{"compound": "PaCmFe4", "space_group": "P-3m1", "method": "DFT-r2SCAN", "B_0 [GPa]": 104}
{"compound": "ClF5 (chlorine pentafluoride)", "space_group": "I4", "method": "DFT-r2SCAN", "B_0 [GPa]": 6}
{"compound": "PdFe3Sb4", "space_group": "P6_3/mmc", "method": "DFT-r2SCAN", "B_0 [GPa]": 75}
{"compound": "Ni6MnGe", "space_group": "Fm-3m", "method": "DFT-r2SCAN", "B_0 [GPa]": 195}
{"compound": "Mo3B2", "space_group": "P4/mbm", "method": "DFT-r2SCAN", "B_0 [GPa]": 315}
{"compound": "Ir4SnCeBa8O24", "space_group": "R-3m", "method": "DFT-r2SCAN", "B_0 [GPa]": 111}
{"compound": "rock salt silver bromide", "space_group": "Fm-3m", "method": "r2SCAN+rVV10", "B_0 [GPa]": 50, "experiment": "bulk modulus 43.81 GPa (195 K)"}
{"compound": "Ti3Mg3O8", "space_group": "C2/c", "method": "r2SCAN+U", "B_0 [GPa]": 161}